With DFT (LDA), we obtain for Cd₂MgSTe₂ (P3m1, trigonal) an electron effective mass of 0.10 m_e. Calculations on CaFeOS (Cmc21) (on the lattice of CaCoOS) with r²SCAN+rVV10 yield a net spin moment of 0.00 μB/atom. With DFT (r2SCAN), we obtain for TiLa₂MgO₆ (C2/m, monoclinic) (-1.2% uniaxial strain along [001]) a lowest zone-center optical phonon frequency (negative if imaginary) of 82.88 cm⁻¹, an average ε∞ of 4.846 and a n_avg (long-wavelength limit, mean over directions) of 2.201. Calculations on NbHfSe₂Te₂ (P3̄m1, trigonal) with rVV10 yield a V/N of 26.6 Å^3/atom. With PET-OMat-S (machine-learned potential), we obtain for Ag4CaBi2 (R-3m) a compression modulus of 51 GPa. Calculations on Ti₂HfC₃ (P3̄m1, trigonal) (at 15 GPa) with hybrid DFT (HSE06) yield a theoretical band gap of 0.00 eV. Calculations on In₃Zr₅ (Cmmm, orthorhombic) (on the lattice of Ti5In3) with hybrid DFT (HSE06) yield a DOS near EF (about ±0.2 eV) of 0.501 states/eV per atom. With PBEsol on HSE06 bands with spin–orbit coupling, we obtain for chalcopyrite zinc tin phosphide (at 3 GPa) (remark: doubtful) an electron mobility averaged over all directions at 300 K of 233.3 cm²/Vs, a μe in the basal plane at 300 K of 208.9 cm²/Vs, an electron mobility μe in the c direction at 300 K of 281.9 cm²/Vs, a hole mobility μh at 300 K (averaged over directions) of 291.5 cm²/Vs, a μh in the basal plane at 300 K of 299.8 cm²/Vs and a mobility of holes in the c direction at 300 K of 274.8 cm²/Vs. In experiments on ZnSnP2 (I-42d) at ambient pressure, the hole mobility is 55 cm²/(V s) (295 K). In experiments on ZnSnP2 (chalcopyrite, I-42d) at ambient pressure, the hole mobility is 55 cm²/(V s). Calculations on NbCo₂Si₂ (I4/mmm, tetragonal) (+2.4% biaxial strain in the (100) plane, other dimensions held) with hybrid DFT (HSE06) yield a theoretical band gap of 0.00 eV. With MACE-MPA-0 (machine-learned potential), we obtain for In₃Na₂Br₅ (C2/m, monoclinic) a ΔHf of -1.15 eV per atom. Calculations on silicon diselenide (SiSe₂) (P4₁2₁2, tetragonal) with AM05 yield a DOS near EF (about ±0.4 eV) of 0.228 states/eV per atom. Calculations on TaVTi4Ga2 (I4/mmm) (+2% biaxial strain in the (001) plane, other dimensions held) with v2-sregTM yield a DOS near EF (about ±0.2 eV) of 1.180 states/eV per atom, a spin polarization ratio near the Fermi energy of -17.34 % and a max. atomic spin moment ms of 1.443 μB. Calculations on InB₄P₄Sb (I4̄, tetragonal) with DFT (r2SCAN) (remark: without LO-TO splitting) yield a highest optical phonon frequency at Γ of 704 cm⁻¹. Calculations on BeCN2 (I-4m2) (at 2.5 GPa) with PBE0-1/3 yield a theoretical band gap of 6.43 eV. Calculations on Na₂Cs₄PAs (P6̄m2, hexagonal) with DFT (PBEsol) yield a ΔHf of -0.30 eV per atom. With MACE-MPA-0 (machine-learned potential), we obtain for AlZn₂Sr₂ (Immm, orthorhombic) a ΔHf of -0.24 eV per atom.